Sc3AgN (space group Pm-3m) / DFT (r2SCAN) / G: 61 GPa / modulus of elasticity: 154 GPa
CrMnSi4 (space group P6222) / DFT (r2SCAN) / G: 143 GPa / modulus of elasticity: 347 GPa
MoOS (space group R3m) / r²SCAN+rVV10 / G: 51 GPa / modulus of elasticity: 126 GPa
CsHf3Bi4Sb (space group P6/mmm) / DFT (r2SCAN) / G: 15 GPa / modulus of elasticity: 39 GPa
ZnSeO4 (space group I-4) / r²SCAN+rVV10 / G: 6 GPa / modulus of elasticity: 17 GPa
Sc2VRu3 (space group P63/mmc) / DFT (r2SCAN) / G: 33 GPa / modulus of elasticity: 93 GPa
Y2InN (space group Cmcm) / DFT (r2SCAN) / G: 65 GPa / modulus of elasticity: 157 GPa
ReAlSi (space group P4/nmm) / DFT (r2SCAN) / G: 182 GPa / modulus of elasticity: 430 GPa
Li7V2O6F3 (space group C2/m) / r²SCAN+U / G: 71 GPa / modulus of elasticity: 172 GPa
ZnWMoO6 (space group P4_2nm) / DFT (r2SCAN) / G: 104 GPa / modulus of elasticity: 268 GPa
VGe2 (space group I4/mmm) / DFT (r2SCAN) / G: 115 GPa / modulus of elasticity: 272 GPa
ScAsS (space group P3m1) / DFT (r2SCAN) / G: 27 GPa / modulus of elasticity: 65 GPa
KVS2 (space group R-3m) / DFT (r2SCAN) / G: 35 GPa / modulus of elasticity: 87 GPa
Li2TiS3 (space group C2/m) / DFT (r2SCAN) / G: 37 GPa / modulus of elasticity: 90 GPa
skutterudite RuSb3 / DFT (r2SCAN) / G: 35 GPa / modulus of elasticity: 94 GPa
alpha-SnS (space group Pnma) / DFT (r2SCAN) / G: 18 GPa / modulus of elasticity: 44 GPa [measured: shear modulus 23.11 GPa (polycrystal, 97% dense, ultrasonic speeds), Young's modulus 39.6 GPa (ultrasonic pulse echo)]
ordered Mg0.5Zn0.5Cu (space group Fm-3m) / DFT (r2SCAN) / G: 40 GPa / modulus of elasticity: 105 GPa
CuZnO2 (space group P-4m2) / r²SCAN+U / G: 47 GPa / modulus of elasticity: 127 GPa
BaCa3Se4 (space group R-3m) / r²SCAN+rVV10 / G: 32 GPa / modulus of elasticity: 79 GPa
LiZnTiVN4 (space group Pc) / DFT (r2SCAN) / G: 62 GPa / modulus of elasticity: 162 GPa
monoclinic V2O3 / r²SCAN+U / G: 98 GPa / modulus of elasticity: 255 GPa [measured: V2O3 (α-Al2O3 type (trigonal), R-3c): shear modulus 81.2 GPa (single crystal, 298 K, Hill average, ultrasonic pulse)]
Li4MoO5 (space group P-1) / DFT (r2SCAN) / G: 57 GPa / modulus of elasticity: 141 GPa
La3PS2 (space group Immm) / DFT (r2SCAN) / G: 46 GPa / modulus of elasticity: 115 GPa
wurtz-stannite Cu2CdSiSe4 / DFT (r2SCAN) / G: 26 GPa / modulus of elasticity: 68 GPa
Ac2CuO4 (space group P4/nmm) / r²SCAN+U / G: 62 GPa / modulus of elasticity: 161 GPa
Lu2Be2CoGaO8 (space group P21/c) / DFT (r2SCAN) / G: 88 GPa / modulus of elasticity: 229 GPa
Al2BiP (space group I-42d) / DFT (r2SCAN) / G: 37 GPa / modulus of elasticity: 94 GPa
ThIr3B2 (space group P6/mmm) / DFT (r2SCAN) / G: 137 GPa / modulus of elasticity: 350 GPa
LiBeCr(PO4)2 (space group P3) / r²SCAN+U / G: 70 GPa / modulus of elasticity: 181 GPa
Zr4N3H (space group Pm-3m) / DFT (r2SCAN) / G: 132 GPa / modulus of elasticity: 332 GPa
half-Heusler LiAlSi / DFT (r2SCAN) / G: 61 GPa / modulus of elasticity: 141 GPa
half-Heusler MgNiBi (space group F-43m) / r²SCAN+rVV10 / G: 42 GPa / modulus of elasticity: 107 GPa